| formula | symmetry | case | functional | remark | result | experiment |
|---|---|---|---|---|---|---|
| Ca3Zn2Ga | P4/mmm | -1% biaxial strain in the (100) plane | r2SCAN | without LO-TO splitting | maximum zone-center phonon frequency (no LO-TO splitting) 182 cm^-1 | - |
| cubic perovskite BaO3Zr | - | +3% [110]/[001] shear strain | HSE06 | - | calculated lowest direct band-gap energy E_dir 4.744 eV | unstrained BaO3Zr (cubic perovskite, Pm-3m): smallest direct gap = 4.86 eV (UV-visible transmittance) |
| tetragonal AuIn4Pd | P4/mmm | - | r2SCAN | - | formation energy from the elements -0.40 eV atom⁻¹ | - |
| tetragonal O6SnSr2Ti | I4/m | - | PBEsol | - | calculated bandgap energy 3.09 eV | - |
| triclinic As3B6PSb2 | P1 | - | PET-OMat-S (machine-learned potential) | - | longitudinal wave speed c_L in a polycrystal 6.967 km/s; transverse wave speed c_T in a polycrystalline solid 4.429 km/s; Debye temperature Θ_D from the average sound velocity 588.9 K | - |
| La3SnO | Pm-3m | -1.6% biaxial strain in the (001) plane | HSE06 | - | calculated bandgap energy 0.00 eV | - |
| Ca4Zn | I4/m | - | r2SCAN | without LO-TO splitting | maximum zone-center phonon frequency (no LO-TO splitting) 175 cm^-1 | - |
| orthorhombic BeTe2Zn | Pmn2_1 | - | r2SCAN+D3(BJ)-ATM | - | average ε_∞ 7.368; orientationally averaged refractive index in the long-wavelength limit 2.714 | - |
| orthorhombic LuN2OTa | Ima2 | - | SevenNet-0 (machine-learned potential) | without LO-TO splitting | maximum zone-center phonon frequency (no LO-TO splitting) 769 cm^-1 | - |
| tetragonal BeLiSb | P4/nmm | - | PBEsol+SOC | - | electronic density of states near the Fermi level (within about 0.2 eV) 0.273 states/eV per atom | - |
| cubic HfK2O6Te | Fm-3m | -1.2% strain applied along the [001] axis | r2SCAN | - | average volume per atom 12.7 Å3/atom | - |
| trigonal N3ScZr2 | P-3m1 | - | optB86b-vdW+U | - | electronic density of states near the Fermi level (within about 0.2 eV) 0.270 states/eV per atom | - |
| trigonal O6Ru2Sr | P-31m | - | r2SCAN | - | lowest zone-center optical phonon frequency (negative if imaginary) 105.5 cm^-1 | - |
| tetragonal Al2GeMgN4 | I-4 | - | PBEsol | - | average volume per atom 11.1 Å3/atom | - |
| monoclinic Cu2S3SiTeZn | Cm | - | PET-OMat-S (machine-learned potential) | - | lowest zone-center optical phonon frequency (negative if imaginary) 64.02 cm^-1 | - |
| orthorhombic Mg2O4Sn | Pbam | - | HSE06 | doubtful: it includes the strain energy of another functional's geometry | formation energy from the elements -2.34 eV atom⁻¹ | - |
| tetragonal GaIn4N5 | I-4m2 | - | PBEsol | - | formation energy from the elements -0.08 eV atom⁻¹ | - |
| beta-GeO8P2Sr | - | +1% strain applied along the [010] axis | r2SCAN | - | lowest zone-center optical phonon frequency (negative if imaginary) 55.78 cm^-1; average ε_∞ 2.810; orientationally averaged refractive index in the long-wavelength limit 1.676 | - |
| 1T-NbTe2 | P-3m1 | -1.5% uniaxial strain along [1-100], other dimensions held | r2SCAN+D3(BJ) | - | lowest zone-center optical phonon frequency (negative if imaginary) 112.5 cm^-1 | - |
| monoclinic CN2VW2 | C2 | at 5 GPa | PET-OMAD-S (machine-learned potential) | - | lowest zone-center optical phonon frequency (negative if imaginary) 223.0 cm^-1 | - |
| tetragonal BaNa2Sb2Sr | P-4m2 | - | HISS | - | lowest zone-center optical phonon frequency (negative if imaginary) 53.60 cm^-1 | - |
| L10 AlTi | - | - | MS2 | - | electronic density of states near the Fermi level (within about 0.2 eV) 0.789 states/eV per atom; average Fermi velocity 4.042 10⁵ m/s | - |
| orthorhombic Cl4FrK3 | Cmmm | - | rev-vdW-DF2 | - | average volume per atom 34.2 Å3/atom | - |
| tetragonal Al2Ti2Zr | P4/mbm | - | PBEsol | - | electronic density of states near the Fermi level (within about 0.2 eV) 1.032 states/eV per atom; Voigt–Reuss–Hill shear modulus 74.67 GPa; VRH Young's modulus 184.5 GPa; c11 216.8 GPa; c12 65.91 GPa; c13 77.94 GPa | - |